Computed values

* CCoN2 [P6_3/mmc]: r²SCAN lattice parameter along the a axis 2.989 Å, unit-cell parameter c 9.144 Å, D_calc 4.646 g/cc, ⟨dNN⟩ 1.430 Å
* Pb2CdZnSe4 [Pm], at 1 GPa: HSE06 lattice parameter along the a axis 6.527 Å, b-axis lattice constant 4.175 Å, unit-cell parameter c 9.064 Å, D_calc 6.107 g/cc, ⟨dNN⟩ 2.600 Å, d_min(Zn–first shell) 2.473 Å
* CoSiTi [Pnma]: r²SCAN lattice parameter along the a axis 6.099 Å, b-axis lattice constant 3.693 Å, unit-cell parameter c 6.821 Å, D_calc 5.832 g/cc, ⟨dNN⟩ 2.380 Å, d_min(Ti–first shell) 2.603 Å; vs measured: a = 6.1 Å (powder, Guinier X-ray diffraction, on the paper's own axes)
* Ge2S2SeTe [Pm], +1% biaxial strain in the (100) plane: r²SCAN+D3(BJ) lattice parameter along the a axis 6.258 Å, b-axis lattice constant 3.444 Å, unit-cell parameter c 6.450 Å, D_calc 4.968 g/cc, ⟨dNN⟩ 2.463 Å, d_min(Ge–first shell) 2.364 Å
* RhTa5 [Cmmm]: r²SCAN lattice parameter along the a axis 3.277 Å, b-axis lattice constant 13.62 Å, unit-cell parameter c 4.618 Å, D_calc 16.23 g/cc, ⟨dNN⟩ 2.780 Å, d_min(Ta–first shell) 2.759 Å
* ordered Mo0.25W0.75Te2 [Imm2], +1% equibiaxial strain in (010): r²SCAN+rVV10 lattice parameter along the a axis 3.582 Å, b-axis lattice constant 28.31 Å, unit-cell parameter c 6.204 Å, D_calc 8.808 g/cc, ⟨dNN⟩ 2.732 Å, d_min(W–first shell) 2.730 Å
* BBe2F2KO3 [R-3c]: r²SCAN lattice parameter along the a axis 4.430 Å, unit-cell parameter c 36.86 Å, D_calc 2.447 g/cc, ⟨dNN⟩ 1.591 Å, d_min(B–first shell) 1.371 Å, longest B–X distance (X = first-shell neighbor) 1.371 Å; vs measured: a = 4.42, c = 37.487 Å (291 K, diffraction); BBe2F2KO3 (R32): density = 2.41 g/cm³ (single crystal)
* ordered Na0.25Li0.75O [P1], Cm ordering: PBEsol (remark: doubtful: the cells may differ in a second way, such as a distortion that only some of them made, so their differences needn't come from the stated change) lattice parameter along the a axis 3.629 Å, b-axis lattice constant 4.345 Å, unit-cell parameter c 6.001 Å, D_calc 2.196 g/cc, ⟨dNN⟩ 1.750 Å
* RhTa4 [I4/m], -3% equibiaxial strain in (001): r²SCAN lattice parameter along the a axis 6.967 Å, unit-cell parameter c 3.439 Å, D_calc 16.45 g/cc, ⟨dNN⟩ 2.787 Å, d_min(Ta–first shell) 2.787 Å, longest Ta–X distance (X = first-shell neighbor) 2.800 Å
* C4H20B4Cl2N2O6 [P-1], at 1 GPa: HSE06+D3 lattice parameter along the a axis 5.043 Å, b-axis lattice constant 8.538 Å, unit-cell parameter c 8.921 Å, D_calc 1.516 g/cc, ⟨dNN⟩ 1.150 Å, d_min(Cl–first shell) 2.049 Å
* MoS8Sn2Zr [C2/m], uniaxially strained by +1.2% along [100]: r²SCAN lattice parameter along the a axis 12.77 Å, b-axis lattice constant 7.376 Å, unit-cell parameter c 7.137 Å, D_calc 4.025 g/cc, ⟨dNN⟩ 2.494 Å, d_min(Mo–first shell) 2.429 Å
* C8H6Te2 [P2_1/c]: HSE06+D3 lattice parameter along the a axis 9.699 Å, b-axis lattice constant 5.996 Å, unit-cell parameter c 8.295 Å, D_calc 2.638 g/cc, ⟨dNN⟩ 1.240 Å, ∠(a, c) of the conventional cell 111.2 °
* Na2O [Fd-3m], -2% equibiaxial strain in (111): HSE06 lattice parameter along the a axis 9.873 Å, D_calc 0.857 g/cc, ⟨dNN⟩ 2.137 Å, d_min(O–first shell) 2.136 Å, longest O–X distance (X = first-shell neighbor) 2.145 Å, out-of-plane strain normal to (111) 2.345 %; vs measured: unstrained Na2O (Fm-3m): density = 2.395 g/cm³
* CdCsLaTe3 [Cmcm], uniaxially strained by +0.75% along [100]: HSE06 lattice parameter along the a axis 4.723 Å, b-axis lattice constant 17.17 Å, unit-cell parameter c 12.25 Å, D_calc 5.129 g/cc, ⟨dNN⟩ 3.088 Å, d_min(Cd–first shell) 2.812 Å; vs measured: CdCsLaTe3 (Cmcm): a = 4.639, b = 16.702, c = 12.168 Å (293 K, diffraction, on the paper's own axes); unstrained CdCsLaTe3 (orthorhombic, Cmcm): density = 5.404 g/cm³ (calculated from X-ray cell)
* AlB5N4P2 [R3]: HSE06 lattice parameter along the a axis 4.933 Å, unit-cell parameter c 15.11 Å, D_calc 3.114 g/cc, ⟨dNN⟩ 1.621 Å, d_min(B–first shell) 1.471 Å, longest B–X distance (X = first-shell neighbor) 1.697 Å
* AuCuNiSn [Ama2]: r²SCAN lattice parameter along the a axis 4.435 Å, b-axis lattice constant 9.343 Å, unit-cell parameter c 5.813 Å, D_calc 12.07 g/cc, ⟨dNN⟩ 2.641 Å
* GeSe6Sn2 [R-3]: r²SCAN+rVV10 lattice parameter along the a axis 6.507 Å, unit-cell parameter c 18.58 Å, D_calc 5.731 g/cc, ⟨dNN⟩ 2.609 Å
* MoW5 [P4/mmm]: r²SCAN lattice parameter along the a axis 3.170 Å, unit-cell parameter c 9.510 Å, D_calc 17.64 g/cc, ⟨dNN⟩ 2.744 Å
* Hf2IrO8Ti [C2/m], -4.5% equibiaxial strain in (001): r²SCAN lattice parameter along the a axis 8.980 Å, b-axis lattice constant 6.014 Å, unit-cell parameter c 4.972 Å, D_calc 8.968 g/cc, ⟨dNN⟩ 1.973 Å, d_min(Ir–first shell) 1.972 Å
* CaWO4 [I41/a]: r²SCAN lattice parameter along the a axis 5.258 Å, unit-cell parameter c 11.36 Å, D_calc 6.088 g/cc, ⟨dNN⟩ 1.906 Å; vs measured: a = 5.242, c = 11.372 Å (scheelite, 298 K, X-ray diffraction), density = 6 g/cm³ (scheelite, approximate)
* Al2Ga6Sc [P6/mmm]: r²SCAN lattice parameter along the a axis 7.785 Å, unit-cell parameter c 2.947 Å, D_calc 5.553 g/cc, ⟨dNN⟩ 2.673 Å
* Al7Co2NiRu4 [C2/m]: PBEsol lattice parameter along the a axis 12.40 Å, b-axis lattice constant 4.127 Å, unit-cell parameter c 8.752 Å, D_calc 7.332 g/cc, ⟨dNN⟩ 2.496 Å, ∠(a, c) of the conventional cell 128.9 °
* C4H8N2O2Se [P-1], +0.5% biaxial strain in the (010) plane: HSE06+D3 lattice parameter along the a axis 5.926 Å, b-axis lattice constant 7.113 Å, unit-cell parameter c 8.706 Å, D_calc 1.916 g/cc, ⟨dNN⟩ 1.168 Å, d_min(Se–first shell) 1.890 Å
* PdNb2Se6 [C2/m]: r²SCAN+D3(BJ) lattice parameter along the a axis 13.36 Å, b-axis lattice constant 3.538 Å, unit-cell parameter c 8.615 Å, D_calc 6.478 g/cc, ⟨dNN⟩ 2.546 Å, ∠(a, c) of the conventional cell 105.3 °